Computed values

Q: What does GW (G0W0@PBE) give for ScInN2 (P-4m2) (+2% biaxial strain in the (001) plane)?
A: The calculated energy band gap is 2.2 eV.

Task: estimate the HSE06 result for sodium indium sulfide (NaInS2) (R-3m).
Answer: calculated energy band gap 2.8 eV
Measurements on it find a band gap of 2.3 eV.

Q: What does LDA give for magnesium gold antimonide (MgAuSb) (F-43m)?
A: The calculated energy band gap is 0.0 eV.

Q: What does HSE06@PBE give for ordered Ga0.5Al0.5N (P4/mmm) (-3% uniaxial deformation along [001], cell otherwise fixed)?
A: The calculated energy band gap is 2.7 eV.

Q: What does PBE give for the Ni-Ga compound Ni2Ga3 (P-3m1) (under biaxial strain of -1% in the (0001) plane)?
A: The calculated energy band gap is 0.0 eV.

Task: estimate the rSCAN result for ordered Ba0.25Sr0.75O (Pm-3m).
Answer: calculated energy band gap 2.8 eV

Q: What does HSE06 give for alpha-GeTe (-3% equibiaxial strain in (0001), other strain components zero) (remark: doubtful: so small a gap may close between the k-points)?
A: The calculated energy band gap is 0.1 eV.
As measured, unstrained GeTe (R3m) has an optical gap of 0.8 eV (crystalline, approximate absorption edge, probably Burstein-shifted above the true gap).

Q: What does r²SCAN give for hafnium tantalum vanadium carbide (HfTaVC2) (R3m)?
A: The calculated energy band gap is 0.0 eV.

Q: What does PBEsol give for rock-salt NaF (Fm-3m) (-3% uniaxial strain along [110])?
A: The calculated energy band gap is 6.2 eV.
Experiment gives unstrained NaF (NaCl structure, Fm-3m) a band gap of 11.6 eV.

Q: What does PBE give for A15 Mo3Si?
A: The calculated energy band gap is 0.0 eV.
In experiments on Mo3Si (Pm-3n), the band gap is 0 eV (a metal, no gap).

Task: estimate the PBEsol result for w-BN (P63mc) (+0.75% shear strain between [11-20] and [0001]).
Answer: calculated energy band gap 4.9 eV
In experiments on unstrained BN (hexagonal, P63/mmc), the band gap is 5.9 eV (direct).

Task: estimate the GW (G0W0@PBEsol) result for zinc-blende ZnSe.
Answer: calculated energy band gap 2.2 eV
In experiments on ZnSe (F-43m), the band gap is 2.7 eV (zincblende, 298 K).

Q: What does HSE06 give for gallium aluminum nitride (Ga2AlN3) (I-4m2) (under biaxial strain of +0.5% in the (001) plane)?
A: The calculated energy band gap is 3.7 eV.
When Ga2AlN3 (alloy, P63mc) is measured, the band gap is 4.09 eV (film, photoluminescence peak).

Q: What does AM05 give for wurtzite InN (P63mc)?
A: The calculated energy band gap is 0.0 eV.
When InN (P63mc) is measured, the band gap is 0.7 eV (approximate).

Task: estimate the HSE06@PBE result for argutite (GeO2) (under biaxial strain of +1% in the (001) plane).
Answer: calculated energy band gap 3.3 eV
When unstrained GeO2 (rutile, P42/mnm) is measured, the optical gap is 5.35 eV (direct-allowed transition).

Task: estimate the PBE0@PBE result for InAl2As2Sb (I-4m2).
Answer: calculated energy band gap 2.0 eV

Task: estimate the HSE06@PBE result for ZB GaAs.
Answer: calculated energy band gap 1.2 eV
In experiments on it, the band gap is 1.43 eV (bulk).

Q: What does PBEsol+D3(BJ) give for delta-AuSn (under an applied pressure of 6 GPa)?
A: The calculated energy band gap is 0.0 eV.
In the lab, AuSn (B8_1, P63/mmc) at ambient pressure shows a band gap of 0 eV (a metal, no gap).

Q: What does HSE06 give for rock-salt ZnO (Fm-3m)?
A: The calculated energy band gap is 2.7 eV.
Experiment gives ZnO (hexagonal, P63mc) a band gap of 3.3 eV.

Task: estimate the r²SCAN result for platinum indium phosphide (Pt5InP) (P4/mmm).
Answer: calculated energy band gap 0.0 eV

Task: estimate the mBJ result for beryllium telluride (BeTe) (F-43m) (+1% axial strain in the [111] direction).
Answer: calculated energy band gap 2.6 eV
In experiments on unstrained BeTe (F-43m), the band gap is 2.8 eV.

Task: estimate the PBE0@PBE result for BGa2AlN4 (P-42m).
Answer: calculated energy band gap 5.0 eV

Q: What does PW91 give for YScInN3 (I4mm)?
A: The calculated energy band gap is 0.6 eV.

Q: What does PBE0 give for HfSiC2 (P3m1) (on the lattice of TiSiC2)?
A: The calculated energy band gap is 2.4 eV.